{"compound": "CO6SiSn", "space_group": "#3", "method": "GGA-PBE", "theoretical band gap [eV]": 2.81}
{"compound": "InNbTe4", "space_group": "#74", "system": "constrained to the BiNbTe4 lattice", "method": "GGA-PBEsol", "theoretical band gap [eV]": 0.00}
{"compound": "CoMnNiPt", "space_group": "#47", "system": "+4.5% (001) biaxial strain, out-of-plane dimension fixed", "method": "GGA-PBE", "theoretical band gap [eV]": 0.00}
{"compound": "CSi", "space_group": "#156", "method": "PBE+D4", "theoretical band gap [eV]": 1.94, "measured": "CSi (4H, P63mc): band gap 3.26 eV (below 5 K)"}
{"compound": "MoNbS8W2", "space_group": "#44", "system": "-1.5% [001] uniaxial strain", "method": "PBE+D3(BJ)", "theoretical band gap [eV]": 0.00}
{"compound": "HfSe4Sn", "system": "free-standing 2D crystal, uniaxial Δa/a0 = +2% at fixed transverse dimensions, with a the shortest lattice vector", "method": "LDA", "theoretical band gap [eV]": 0.00}
{"compound": "GePdTa", "space_group": "#129", "system": "constrained to the VPdGe lattice", "method": "GGA-PBE", "theoretical band gap [eV]": 0.00}
{"compound": "GeO8Si2Sn", "space_group": "#71", "method": "PBE0@PBE", "theoretical band gap [eV]": 5.26}
{"compound": "Ga2AlSb3", "space_group": "P3m1", "system": "P3m1 order with 17% unlike pairs", "method": "r2SCANh", "theoretical band gap [eV]": 0.89}
{"compound": "AsGaInP", "space_group": "#160", "system": "+1.2% biaxial strain parallel to (0001)", "method": "HSE", "theoretical band gap [eV]": 0.81}
{"compound": "GaO6Sc3", "space_group": "#146", "system": "pressurized to 10 GPa", "method": "PBE0", "theoretical band gap [eV]": 6.86}
{"compound": "cubic SeZn", "system": "-3% biaxial strain parallel to (001)", "method": "GGA-PBE", "theoretical band gap [eV]": 1.25, "measured": "unstrained SeZn (F-43m): band gap 2.8 eV (0 K)"}
{"compound": "ε-In2S3", "system": "+1.5% biaxial strain parallel to (11-20)", "method": "HSE06@PBE", "theoretical band gap [eV]": 1.32, "measured": "unstrained In2S3 (I41/amd): band gap 2.12 eV (powder, optical characterisation)"}
{"compound": "ordered Hf0.75Zr0.25O2", "space_group": "#111", "system": "+2.4% biaxial strain parallel to (001)", "method": "GGA-PBE", "theoretical band gap [eV]": 4.03}
{"compound": "TeZn", "space_group": "#180", "method": "PBE0@PBE", "theoretical band gap [eV]": 1.94, "measured": "TeZn (sphalerite, F-43m): band gap 2.25 eV (at Γ)"}
{"compound": "O6Sr2TiZr", "space_group": "#225", "method": "r2SCAN0", "theoretical band gap [eV]": 5.16}